DFT results

## SrPt4Ge12 (Im-3), Si substituting for Ge, 1 in 24
GGA-PBEsol results
density of electronic states g(E) within roughly 0.4 eV on either side of the Fermi level: 0.476 states/eV per atom

## vanadium tetraphosphide (C2/c, #15)
GGA-PBEsol results
density of electronic states g(E) within roughly 0.2 eV on either side of the Fermi level: 0.454 states/eV per atom

## IrNiO$_{4}$, (001) slab, slab thickness of about 10 Å, indexed in the ordered cell, O atoms nearest the surface replaced with S
GGA-PBEsol results
nearest-neighbor distance averaged over all atoms: 1.915 Å
thickness t measured between outermost atomic centres: 10.16 Å
distance from a substituted site to the nearest host atom in the film: 2.127 Å

## TaVCuPtPd12 (Immm)
r2SCAN+SOC results
density of electronic states g(E) within roughly 0.4 eV on either side of the Fermi level: 0.797 states/eV per atom

## PdSr$_{6}$Zn (P$\bar{3}$1c, #163), substitutional Ag impurity at the Pd site (Ag$_{Pd}$), on 1 of 4 sublattice sites
DFT-LDA results
density of electronic states g(E) within roughly 0.4 eV on either side of the Fermi level: 0.976 states/eV per atom

## FeSn2 (Fmmm), As substituting for Fe, 1 in 12
r²SCAN results
density of electronic states g(E) within roughly 0.4 eV on either side of the Fermi level: 0.486 states/eV per atom
spin polarization near the Fermi level: 0.00 %
total magnetic moment per cell: 2.556 Bohr magnetons
max. atomic spin moment m$_{s}$: 2.712 Bohr magnetons

## vanadium(V) oxide (C2/m, #12), 2D sheet, number of layers: 1
rVV10 results
ionization energy: 8.78 eV

## CdMg$_{2}$O$_{5}$Zn$_{2}$ (Imm2, #44), substitutional Mn impurity at the Zn site (Mn$_{Zn}$) (site 1 of 2), on 1 of 10 sublattice sites
r2SCAN+rVV10 results
remark: doubtful: it includes the strain energy of another functional's geometry
substitution energy E$_{sub}$: -0.48 eV

## LiLuSe$_{2}$ (R$\bar{3}$m, #166)
PET-MAD-S 1.6 (machine-learned potential) results
V/N: 22.0 Å^3/atom

## Al$_{4}$InIrNd (P4/mmm, #123)
r²SCAN results
magnetic moment per atom: 0.45 μ_B/atom

## AsCu$_{8}$ (I4/mmm, #139), (100) face, d$_{slab}$ = 7.7 Å
GGA-PBEsol results
remark: doubtful
workfunction: 4.45 eV

## PtSi$_{2}$Ti$_{2}$ (P4/mbm, #127), (100) face, d$_{slab}$ = 9.3 Å
GGA-PBEsol results
density of electronic states g(E) within roughly 0.2 eV on either side of the Fermi level: 0.840 states/eV per atom

## Ba2Sc2Sb2P (I4/mmm)
HSEsol results
calculated band gap: 0.00 eV

## PtSi2 (Pnnm), (010) surface, 12.0 Å film
HSE12+SOC results
remark: doubtful: it includes the strain energy of another functional's geometry
γ$_{surf}$: 1.54 J m⁻²

## IrPTe, (100) slab, approximately 10 Å thick, indexed in the unit cell of the ordered structure
optB86b-vdW results
workfunction: 5.01 eV

## MoInO4 (Cmmm), (010) surface, 10.2 Å film
HSE results
magnetic moment per atom: 0.17 μ_B/atom

## pyrochlore In$_{2}$Ir$_{2}$O$_{7}$
PET-OMat-S (machine-learned potential) results
G$_{VRH}$: 84.05 GPa
Young's modulus (Voigt–Reuss–Hill average): 217.5 GPa
stiffness matrix element C11: 302.5 GPa
stiffness matrix element C12: 112.4 GPa
stiffness matrix element C44: 77.42 GPa
Poisson's ratio (Hill): 0.294

## AlC$_{2}$HfTa$_{2}$ (P6$_{3}$/mmc, #194), substitutional Ti impurity at the Hf site (Ti$_{Hf}$), 25% Ti doping
GGA-PBEsol results
density of electronic states g(E) within roughly 0.4 eV on either side of the Fermi level: 0.275 states/eV per atom

## Zr2NiAl8 (P4/mmm), Co substituting for Ni, 1 in 4
r²SCAN results
length of lattice vector a: 4.102 Å
unit-cell parameter c: 10.73 Å
mean distance between the dopant and its 8 nearest neighbours: 2.412 Å
relative change in volume per atom: -0.137 %

## silver aluminate (P6$_{3}$/mmc, #194), substitutional Re impurity at the Al site (Re$_{Al}$), on 1 of 8 sublattice sites
r²SCAN results
remark: doubtful: the moment doesn't fit the electron count, so bands are partly filled on this k-mesh
total magnetic moment per cell: 2.801 Bohr magnetons
max. atomic spin moment m$_{s}$: 1.634 Bohr magnetons

## AsClSe (C2/m, #12), 2D sheet, 2-layer stack
rVV10 results
cleavage energy: 0.35 J m⁻²

## TaCuGa2 (P4/mmm), Hg substituting for Ga, 1 in 16
optPBE-vdW results
density of electronic states g(E) within roughly 0.4 eV on either side of the Fermi level: 0.247 states/eV per atom

## MoNNb (P4/nmm, #129), (100) face, d$_{slab}$ = 6.1 Å
GGA-PBEsol results
workfunction: 3.79 eV

## MgTi2Pd9 (P4/mmm), neutral Pd vacancy (site 1 of 4), 48-atom cell
r2SCAN+SOC results
density of electronic states g(E) within roughly 0.4 eV on either side of the Fermi level: 0.537 states/eV per atom

## magnesium metagermanate (Cm, #8)
HSE06@PBE results
calculated band gap: 2.00 eV
lab value: MgGeO3 (Pbca): optical gap = 5.68 eV (polycrystal, 295 K, diffuse reflectance)

## YVO4 (I41/amd), Pd substituting for Y, 1 in 8
mTASK results
total magnetic moment per cell: 1 Bohr magnetons
max. atomic spin moment m$_{s}$: 0.641 Bohr magnetons

## MgPb$_{4}$S$_{4}$Se (C2/m, #12), (100) face, d$_{slab}$ = 11.8 Å
HSE results
ionization energy: 4.71 eV

## AuBiO$_{2}$ (C2/m, #12), neutral antisite Bi on the Au sublattice (Bi$_{Au}$) (site 2 of 2), 32-atom cell, μ$_{i}$ = μ$_{i}$(pure element)
r²SCAN results
formation energy E$_{f}$: 0.38 eV

## La$_{3}$OSc (R$\bar{3}$m, #166), substitutional S impurity at the O site (S$_{O}$), on 1 of 7 sublattice sites
r²SCAN results
length of lattice vector a: 7.344 Å
unit-cell parameter c: 9.001 Å
mean distance between the dopant and its 6 nearest neighbours: 2.799 Å
relative change in volume per atom: 3.878 %

## Ag$_{2}$F$_{5}$Zn (Cmcm, #63), (001) face, d$_{slab}$ = 10.6 Å
HISS results
remark: doubtful: it includes the strain energy of another functional's geometry
γ$_{surf}$: 0.07 J m⁻²

## Al$_{2}$NiSr (R$\bar{3}$m, #166), substitutional Ga impurity at the Al site (Ga$_{Al}$), on 1 of 16 sublattice sites
r²SCAN results
length of lattice vector a: 4.190 Å
unit-cell parameter c: 17.25 Å
mean distance between the dopant and its 6 nearest neighbours: 2.550 Å
relative change in volume per atom: -0.326 %

## MoTiV$_{2}$ (Fm$\bar{3}$m, #225), (110) face, d$_{slab}$ = 6.5 Å
PET-MAD-S 1.6 (machine-learned potential) results
γ$_{surf}$: 2.59 J m⁻²